DFT results

Within PBE0@PBE, BiSbSeTe2 [R3m] is found to have a calculated E_g (direct) of 0.500 eV.
A (10-10) slab of hexagonal indium(III) nitride (12.3 Å slab) was studied in hybrid DFT (HSE06), where its ionization potential (IP) equals 5.67 eV.
Li2AgSb [Cmcm, No. 63] was studied in HSE06@PBE, where its calculated VBM–CBM gap equals 0.58 eV.
Within DFT (PBE), the (110) surface of L10 NiFe [P4/mmm] (7.1 Å film) is found to have a specific surface energy of 2.36 J/m2.
tetragonal molybdenum dioxide was studied in DFT (PBE), where its average volume per atom equals 11.6 A^3/atom. Experiment gives MoO2 (P42/mnm) a volume of 11.02 Å³/atom (diffraction).
Within HSE06@PBE, the (11-20) surface of Cd2SSe [R3m] (6.3 Å film) is found to have a calculated VBM–CBM gap of 2.47 eV.
Within RPBE, a (001) slab of HfTi2N3 [Immm, No. 71] (4.6 Å slab) is found to have a calculated VBM–CBM gap of 0.00 eV.
A (11-20) slab of Nb2BP [P6_3/mmc, No. 194] (5.0 Å slab) was studied in DFT (PBE), where its work function equals 4.15 eV.
Within HSE06@PBE, W2Mo2Se3Te5 [P3m1, No. 156] is found to have a calculated widest band gap in the vicinity of the Fermi level of 0.931 eV and a calculated E_LUMO − E_HOMO of 0.931 eV.
A substitutional W impurity at the Ta site (site 2 of 2) in NaLiTa2O6 [R3, No. 146] (1 out of 8) was studied in DFT (r2SCAN), where its calculated widest band gap in the vicinity of the Fermi level equals 2.928 eV and its calculated E_LUMO − E_HOMO equals 0.000 eV.
RuNi2Cu2 [C2/m] was studied in DFT (PBEsol), where its min. internuclear distance equals 2.478 Å.
GaAlO3 [R3c, No. 161] was studied in PBEsol+D3(BJ), where its formation enthalpy equals -2.55 eV/atom.
Within HSE06+D3(BJ), a nanosheet of BiSbSe2Te (remark: doubtful) is found to have an electron affinity (EA) of 4.29 eV.
A substitutional Zn impurity at the Al site in Ag2GaAlO4 [P-3m1, No. 164] (1 out of 4) was studied in DFT (PBE), where its substitutional energy equals 5.18 eV.
Within DFT (PBEsol), GeHfSiO6 [P1, No. 1] is found to have an average volume per atom of 15.9 A^3/atom.
A (001) slab of cesium triiodide [Pnma, No. 62] (10.1 Å slab) was studied in r²SCAN+rVV10, where its calculated VBM–CBM gap equals 2.15 eV. Experimentally, bulk CsI3 (Pnma) has a band gap of 1.79 eV (single crystal).